Formula	Symmetry	System	Functional	Result	measured
hexagonal La<sub>3</sub>AgSiS<sub>7</sub>	P6<sub>3</sub>	-	r2SCAN	energy of formation -1.86 eV per atom	-
trigonal Sc<sub>4</sub>SnN<sub>3</sub>	P3m1	-	phonons alone in PBEsol, at 300 K	mean free path of electrons at 300 K 16.5 nm	-
orthorhombic In<sub>3</sub>AlF<sub>6</sub>	Pnnm	-	r2SCAN	density 4.72 g/cm³; energy above competing phases 40 meV/atom; cohesive energy 4.24 eV/atom	-
tetragonal YCdSb	P4/nmm	-	r²SCAN, for the best-conducting or the mean polarisation	energy of the lowest plasmon for the best-conducting or the mean polarisation 13.94 eV	-
orthorhombic Tl<sub>2</sub>PdS<sub>2</sub>	Pbam	-	r²SCAN+rVV10	energy of formation -0.43 eV per atom	-
Pb2Sc2O5	Pbam	-	r2SCAN	energy of formation -2.55 eV per atom	-
cubic BaGe<sub>2</sub>	P4<sub>3</sub>32	-	r2SCAN	energy of formation -0.58 eV per atom	-
monoclinic Na<sub>2</sub>Sn<sub>2</sub>O<sub>3</sub>	C2	-	r2SCAN	energy of formation -1.53 eV per atom	-
rhombohedral Zn<sub>2</sub>In<sub>2</sub>S<sub>5</sub>	R3m	-	r²SCAN+rVV10, averaged at 300 K	mean hole mass 0.88 mₑ	-
tetragonal ZnGa<sub>2</sub>Se<sub>4</sub>	P-42m	-	r²SCAN+rVV10, averaged at 300 K	mean hole mass 0.71 mₑ	-
Mg2Ru2Ge	P4/mbm	-	PBEsol	net moment 0.00 μB per atom	-
LiCa2MnH6	#225	-	r2SCAN	volume 9.0 Å³ per atom	-
delta-Pd<sub>2</sub>Al<sub>3</sub>	-	-	r2SCAN	width of the hyperbolic range of photon energy 0.00 eV; chroma C* 14; lightness L* 78; redness a* -1; yellowness b* 14; least plasma energy over polarisations 5.02 eV	-
monoclinic ThTe<sub>2</sub>I<sub>2</sub>	C2/m	-	r²SCAN+rVV10	mean electron mass 0.43 electron masses	-
tetragonal AcAgTe<sub>2</sub>	P-42<sub>1</sub>m	-	r²SCAN, of the electrons alone, at long wavelengths	birefringence 0.181; refractive index 2.751	-
Ca7Mg5Te4O24	P1	-	r²SCAN, for one domain at 0 K	size of the longitudinal piezoelectric coefficient d along c 0.2 pC/N	-
tetragonal InAlSb<sub>2</sub>	P-4m2	start: r²SCAN	G0W0@r²SCAN	least direct gap by G0W0 from r2SCAN 1.38 eV; excess of the least direct gap over the band gap by G0W0 from r2SCAN 0.00 eV	-
cubic LiZrIn<sub>2</sub>	Fm-3m	-	r2SCAN	energy of formation -0.22 eV per atom	-
orthorhombic SbOF	Pbcm	-	r²SCAN+D4	volume 16.9 Å³ per atom	SbOF (Pnma): volume = 16.62 Å³/atom (diffraction)
triclinic Na<sub>2</sub>SO<sub>4</sub>·H<sub>2</sub>O	P1	-	PBEsol	net moment 0.00 μB per atom	-
trigonal CaPb<sub>2</sub>F<sub>6</sub>	P-3m1	-	r2SCAN	density 6.54 g/cm³; energy above competing phases 19 meV/atom; cohesive energy 4.54 eV/atom	-
tetragonal Mo<sub>2</sub>FeB<sub>2</sub>	P4/mbm	-	r2SCAN	shear modulus 186.5 GPa; Young's modulus 460 GPa	-
orthorhombic Li<sub>2</sub>Al	Cmcm	-	r2SCAN	density 1.37 g/cm³; energy above competing phases -1 meV/atom; cohesive energy 2.42 eV/atom; states at Fermi level 0.23 per eV per atom	-
SrZnGeO4	I-4	-	a calculation of effective masses (r²SCAN on HSE06's structure, without spin-orbit coupling)	mean hole mass 6.58 mₑ; density-of-states mass of the electrons 0.39 mₑ; electron mass in the lightest direction 0.39 mₑ; electron mass in the heaviest direction 0.39 mₑ; electrons' distance to the next band at their edge 3.10 eV; density-of-states mass of the holes 11.81 mₑ	-